Formula; Symmetry; System; Theory; Remark; Result; measured
Li8TaNb7O24; R3; N on O's site, site 9b at 0.15 0.67 0.72; r2SCAN with HSE06 band edges; -; full width at half maximum of the emission band at 300 K for electron capture at charge 0 0.72 eV; -
calcium lanthanum manganese oxide (Ca2LaMn2O7); Cmcm; -; r2SCAN; -; "minimum manganese–oxygen bond distance d_min 1.86 Å; minimum calcium–oxygen bond distance d_min 2.24 Å; minimum lanthanum–oxygen bond distance d_min 2.46 Å"; -
Ta3O6N; Cm; nitrogen vacancy, Wyckoff position 2a (0.94, 0, 0.79); r2SCAN with HSE06 band edges; "further charges may be stable; By its imaginary polar vibration the perfect crystal would distort at 0 K, and these numbers are for the undistorted form"; "trap level Et − Ev (3+/2+) 2.49 eV; trap depth Ec − Et (3+/2+) 0.83 eV; trap level Et − Ev (2+/+) 2.75 eV; trap depth Ec − Et (2+/+) 0.58 eV"; -
L10 MnIr; P4/mmm; -; r2SCAN; -; abs(m_spin) on Mn (SOC) 3.41 μB; -
magnesium sesquicarbide; C2/m; interstitial magnesium diffusion, ion charge: 2, path: the easiest that leads in all three directions; r2SCAN on a learned potential's paths; -; activation energy for migration in all three dimensions 0.63 eV; -
4H-SiC; P63mc; interstitial C next to interstitial N; HSE06; N_i can rearrange into a lower defect; "E_bind for Fermi energy at the valence band edge (energy released on pairing) 2.47 eV; E_bind for Fermi energy at mid-gap (energy released on pairing) 4.54 eV; E_bind for Fermi energy at the conduction band edge (energy released on pairing) 1.89 eV; E_bind for neutral pair from neutral constituents (energy released on pairing) 3.30 eV"; -
La3AgSiS7(10-10) surface; P63; outermost layer S, subsurface S and La; r2SCAN; -; calculated surface band gap 1.98 eV; -
tantalum vanadium oxide (TaVO4); P2/c; (111) face, outermost layer O, subsurface O and O, from the bulk band edges; r2SCAN+U; -; VBM depth below vacuum 5.76 eV; -
calcium bismuth vanadium oxide (Ca2BiVO6); Cmc21; bismuth antisite on the calcium site; r2SCAN with HSE06 band edges; -; "trap level Et − Ev (+/0) 3.05 eV; donor ionization energy (+/0) 1.15 eV; acceptor ionization energy (0/-) 3.80 eV; trap depth Ec − Et (0/-) 0.40 eV"; -
baddeleyite-type TiO2; P21/c; (001) surface, ending in O over O and Ti, from the bulk band edges; r2SCAN; -; VBM depth below vacuum 7.85 eV; TiO2 (P42/mnm): ionisation energy 7.36 eV (single crystal, (001) face, photoelectron spectroscopy)
titanium molybdenum nitride (Ti7MoN8); Fm-3m; (110) face, outermost layer Ti3MoN4, subsurface Ti4N4; r2SCAN; -; WF 3.26 eV; -
Na2Ca3Si6O16; P-1; Na on Ca's site, site 2i at 0.47 0.62 0.62, in the growth that favours it most; r2SCAN with HSE06 band edges; further charges may be stable; "defect formation energy of the 0 charge state for EF at the valence band edge 1.26 eV; defect formation energy of the -1 charge state for EF at the valence band edge 3.07 eV"; -
Ti3GaC2; P63/mmc; (10-10) surface, ending in TiC over TiC; r2SCAN; -; WF 4.14 eV; -
La2Mo2O7; Pnnm; (001) surface, ending in La2Mo2O7 over La2Mo2O7; r2SCAN; -; specific surface energy 1.28 J/m^2; -
γ-lanthanum(100) surface; -; outermost layer La, subsurface La; r2SCAN; -; La surface-atom displacement along the outward normal, referenced to the slab center 0.32 Å; -
ScRh3Ga2; P-3m1; (10-10) surface, ending in RhGa over ScRh; r2SCAN; -; "Rh surface-atom displacement along the outward normal, referenced to the slab center -0.16 Å; Ga surface-atom displacement along the outward normal, referenced to the slab center -0.10 Å"; -
MgAg3Zn4 intermetallic; Immm; (001) face, outermost layer AgZn, subsurface 2 Zn and, on the other side, outermost layer MgAg, subsurface AgZn; r2SCAN; -; "mean surface excess energy per unit area 0.96 J/m^2; mean surface stress (fxx + fyy)/2 (tension positive) 0.9 N/m"; -
CrPSe3; P21/m; -; r2SCAN+rVV10; -; "P–P nearest-neighbor distance 2.24 Å; minimum phosphorus–selenium bond distance d_min 2.24 Å; minimum chromium–selenium bond distance d_min 2.48 Å"; -
Cu2ZnGeSe2S2; Pmn21; germanium-site aluminum; HSE06; -; "acceptor ionization energy (0/-) 0.06 eV; trap depth Ec − Et (0/-) 1.40 eV"; -
gadolinium vanadium oxide (Gd2V2O7); Fd-3m; -; r2SCAN+U; -; magnetic moment per atom 0.18 μ_B/atom; -
copper niobium oxide (Cu2Nb8O21); C2/m; -; r2SCAN; -; "minimum niobium–oxygen bond distance d_min 1.77 Å; minimum copper–oxygen bond distance d_min 2.08 Å"; -
TaSbO4(010) surface; Pnna; outermost layer half a plane of Sb, subsurface O; r2SCAN; -; Sb surface-atom displacement along the outward normal, referenced to the slab center -0.60 Å; -
YCuTeS; P21/c; interstitial H; r2SCAN with HSE06 band edges; -; "trap level Et − Ev (+/0) 0.47 eV; donor ionization energy (+/0) 0.67 eV; acceptor ionization energy (0/-) 0.60 eV; trap depth Ec − Et (0/-) 0.53 eV"; -
InAl2Sb3; Cc; Pm on In's site, in the growth that favours it most; r2SCAN+rVV10 with HSE06 band edges; -; formation energy with the Fermi level at midgap 2.33 eV; -
strontium molybdenum nitride (Sr5Mo2N7); P-1; (001) face, outermost layer Mo, subsurface N, from the bulk band edges; r2SCAN; -; VBM depth below vacuum 3.57 eV; -
silver ruthenium oxide (AgRuO4); I41/a; (001) face, outermost layer 2 O, subsurface AgRu, pattern: 1 of 2 that end so; r2SCAN; -; WF 5.90 eV; -
ScNiGa2 intermetallic; Cmcm; (021) face, outermost layer Sc, subsurface Ga; r2SCAN; -; directionally averaged tensile surface stress 1.8 N/m; -
η2-CuAl(31-3) surface; C2/m; outermost layer Al, subsurface CuAl; r2SCAN; -; directionally averaged tensile surface stress 1.7 N/m; -
Mg2ZnSeS2; Cmc21; Zn vacancy, in the growth that favours it most; r2SCAN with HSE06 band edges; -; "defect formation energy of the +4 charge state for EF at the valence band edge 1.52 eV; defect formation energy of the +3 charge state for EF at the valence band edge 1.06 eV; defect formation energy of the +2 charge state for EF at the valence band edge 0.83 eV; defect formation energy of the +1 charge state for EF at the valence band edge 2.04 eV; defect formation energy of the 0 charge state for EF at the valence band edge 2.65 eV; defect formation energy of the -1 charge state for EF at the valence band edge 3.98 eV"; -
Mg2SnSiAs4; I-4; tin vacancy; HSE06; further charges may be stable; "trap level Et − Ev (3-/4-) 1.88 eV; trap depth Ec − Et (3-/4-) 0.01 eV"; -
calcium aluminum hafnium oxide (Ca2Al2Hf2O9); Pbcn; calcium vacancy; HSE06; -; "trap level Et − Ev (-/2-) 1.32 eV; trap depth Ec − Et (-/2-) 5.53 eV"; -
strontium magnesium antimonide (Sr2MgSb2); Cmc21; antimony vacancy, Wyckoff position 4a (0, 0.44, 0.79); r2SCAN+rVV10 with HSE06 band edges; -; "number of unpaired spins in charge state +2 1; number of unpaired spins in charge state +1 0.00; number of unpaired spins in charge state 0 1"; -